According to DFT-r2SCAN, Al5MnO24P6 [F222, #22] has a calculated smallest valence-to-conduction band separation at the same k-point of 1.94 eV. According to r2SCAN+U, FeKO2 [P4_12_12, #92] has a D_calc of 3.26 g/cc and an energy relative to competing phases of -69 meV/atom. At the HSEsol level, BiLiSe2 [P3m1, #156] shows a calculated band-gap energy of 1.77 eV. At the r2SCAN+rVV10 level, Tl4HgSeS2 [Ibam] shows a D_calc of 8.80 g/cc, an energy relative to competing phases of 24 meV/atom and a cohesive energy per atom of 2.74 eV atom⁻¹. According to DFT-HSE06, RbTe [P-62m, #189] has a calculated band-gap energy of 1.18 eV. At the DFT-r2SCAN level, CPZr2 [P6_3/mmc, #194] shows a D_calc of 5.91 g/cc, an energy relative to competing phases of 38 meV/atom, a cohesive energy per atom of 6.84 eV atom⁻¹ and a N(EF) of 0.42 per eV per atom. According to DFT-PBE, BP2W3 [Cmcm, #63] has a D_calc of 13.01 g/cc, an energy relative to competing phases of 100 meV/atom, a cohesive energy per atom of 6.70 eV atom⁻¹ and a N(EF) of 0.40 per eV per atom. According to DFT-r2SCAN, MoNa3O5Sc [C2/m, #12] has a total magnetic moment per atom of 0.00 μ_B/atom. According to GW (G₀W₀@r2SCAN), alpha-CdO4S has a calculated band-gap energy of 6.40 eV. At the r2SCAN+U level, Fe2LiO3 [Cc, #9] shows a largest altermagnetic band splitting of 0.12 eV, a mean altermagnetic spin-splitting energy ⟨ΔE⟩ of 0.036 eV and an energy of the lowest non-altermagnetic order relative to the lowest altermagnetic order of 10.5 meV per magnetic atom. According to DFT-r2SCAN, CuSi3Y2 [P6/mmm, #191] has a cell volume per atom of 18.7 Å3/atom. According to r2SCAN+U, ilmenite CoO3Ti has a cell volume per atom of 10.3 Å3/atom. When CoO3Ti (R-3) is measured, the volume is 10.31 Å³/atom (diffraction). According to DFT-HSE06, Ag3P2Rb3 [R-3m, #166] has a cell volume per atom of 29.6 Å3/atom. At the DFT-r2SCAN level, NiO6V2 [P2_1/c, #14] shows a cell volume per atom of 9.8 Å3/atom. In experiments on NiO6V2 (P-1), the volume is 10.88 Å³/atom (diffraction). At the DFT-r2SCAN level, L10 Ni2FeGa [I4/mmm] shows a maximum atomic magnetic moment μ_max of 3.11 Bohr magnetons, a magnetic polarization J of 1.04 T, an absolute DOS spin polarization at EF of 71 % and an energy by which FM order is favored over the best competing order of 36 meV per magnetic atom. In experiments on Ni2FeGa (orthorhombic martensite), the saturation moment per atom is 0.792 μB (5 K). According to r2SCANh, Li4Cu2Se3 [C2/m] has a ΔHf of -1.02 eV atom⁻¹. At the DFT-r2SCAN level, LaMnSr8 [P-3m1, #164] shows a maximum atomic magnetic moment μ_max of 3.37 Bohr magnetons, a magnetic polarization J of 0.02 T, an absolute DOS spin polarization at EF of 27 % and an energy by which FM order is favored over the best competing order of -197 meV per magnetic atom. At the G₀W₀@r2SCAN level, matlockite-type BrCaH shows an offset of the lowest direct bandgap above the fundamental bandgap in one-shot GW before excitonic corrections of 0.13 eV. At the DFT-PBE level, AsSY [P4/nmm, #129] shows a total magnetic moment per atom of 0.00 μ_B/atom. According to DFT-r2SCAN, Th2Co15Cu2 [R-3m] has a D_calc of 9.78 g/cc, an energy relative to competing phases of 18 meV/atom, a cohesive energy per atom of 4.81 eV atom⁻¹ and a N(EF) of 0.85 per eV per atom. At the DFT-r2SCAN level, B3EuO6 [R3, #146] shows a total magnetic moment per atom of 0.60 μ_B/atom. According to r2SCAN+U, Cr2Nb4O13 [Cm, #8] has a D_calc of 4.56 g/cc and an energy relative to competing phases of 90 meV/atom. According to r2SCAN+rVV10, Ti3S2Br6 [P-3m1] has a calculated band-gap energy of 0.00 eV. At the r2SCAN+rVV10 level, CdF6Si [R-3, #148] shows a shear modulus of 7 GPa and a Young's modulus E of 20 GPa. At the r2SCAN+U level, FeO6Sr2W [I4, #79] shows a cell volume per atom of 12.6 Å3/atom. Measurements on FeO6Sr2W (P21/c) find a volume of 12.57 Å³/atom (diffraction). At the DFT-r2SCAN level, RbBeVO4 [F-43m] shows a D_calc of 3.10 g/cc, an energy relative to competing phases of -15 meV/atom and a cohesive energy per atom of 5.62 eV atom⁻¹. At the r2SCAN+rVV10 level, MnRh2Sb [I4/mmm, #139] shows a total magnetic moment per atom of 1.11 μ_B/atom. At the r2SCAN+rVV10 level, KNZn [P6_3/mmc, #194] shows a cell volume per atom of 16.2 Å3/atom. According to r2SCAN+rVV10, F2OV [P4/nmm, #129] has a total magnetic moment per atom of 0.00 μ_B/atom. At the DFT-PBE level, willemite-II N4Si3 shows a total magnetic moment per atom of 0.00 μ_B/atom. At the DFT-r2SCAN level, BaCa3 [P6_3/mmc, #194] shows a D_calc of 2.20 g/cc and a cohesive energy per atom of 2.04 eV atom⁻¹. At the DFT-r2SCAN level, perovskite F3FeNa shows a calculated smallest valence-to-conduction band separation at the same k-point of 1.34 eV.